PdNi (P-6m2), (10-10)-layered antiferromagnetic order; GGA-PBE; net magnetic moment μ 0.00 μB/atom
Hf<sub>3</sub>Si<sub>3</sub>N<sub>8</sub> (P-6); r²SCAN; Debye temperature (elastic) 378.3 K
inverse spinel Mg<sub>2</sub>SnO<sub>4</sub> (Imma); r²SCAN; bulk modulus K 147 GPa
CaTiCo<sub>10</sub> (P6/mmm); PET-OMat-S (machine-learned potential); volume per atom 13.1 Å^3/atom
rutile VO<sub>2</sub> (P4<sub>2</sub>/mnm); PBE+U; net magnetic moment μ 0.33 μB/atom
WMoTe<sub>4</sub> (P-6m2); r2SCAN+D3(BJ)-ATM (remark: doubtful); effective mass of electrons 0.49 m₀
LiV<sub>3</sub>O<sub>2</sub>F<sub>6</sub> (P2<sub>1</sub>/c); PBE+U; largest atomic spin magnetic moment 1.950 Bohr magnetons
Tl2Y2S3O (Pm), on the lattice of K2Y2S3O; r²SCAN; average nearest-neighbor distance 2.621 Å; average first-shell bond length around the Tl site 3.070 Å
TlGaS<sub>2</sub> (I4/mcm); PET-OMAD-S (machine-learned potential) (remark: without LO-TO splitting); highest-frequency Γ mode without LO–TO splitting 368 1/cm
ScGaO<sub>3</sub> (Pm-3m); MACE-MPA-0+D3(BJ) (machine-learned potential); polycrystalline P-wave velocity 7.631 km/s; S-wave velocity of the polycrystalline material 3.766 km/s; Debye temperature (elastic) 572.4 K
Ge<sub>15</sub>Si (P3m1), ε<sub>biax</sub> = +2.4% in the (0001) plane; HSE (remark: doubtful: the step to a band edge, which was taken from another method's bands, may not hold here); calculated energy gap 0.00 eV
LuTiNbAl (Pmm2), at the lattice parameters of LuHfNbAl; GGA-PBE; average nearest-neighbor distance 2.965 Å; mean distance d<sub>avg</sub> of the 12 nearest atoms from the Ti site 3.101 Å
ZnGeAs<sub>2</sub> (R3m); GGA-PBE; volume per atom 23.7 Å^3/atom; vs experiment: ZnGeAs2 (I-42d): volume = 22.40 Å³/atom (diffraction)
ZrNbSiGe (Pmm2); LDA; length of lattice vector a 3.725 Å; lattice parameter b 7.483 Å; cell length c 4.826 Å; mass density 7.032 g/cm^3; average nearest-neighbor distance 2.635 Å; minimum distance from Ge to its nearest neighbors 2.622 Å
AgTlSe<sub>2</sub> (P3m1); GGA-PBE; bulk modulus K 38 GPa
K2OsCl4Br2 (Imm2), at 0.5 GPa; GGA-PBEsol; D(E) averaged from about 0.2 eV below to about 0.2 eV above E<sub>F</sub> 0.520 states/eV per atom; spin polarization near the Fermi level -97.03 %; largest atomic spin magnetic moment 1.402 Bohr magnetons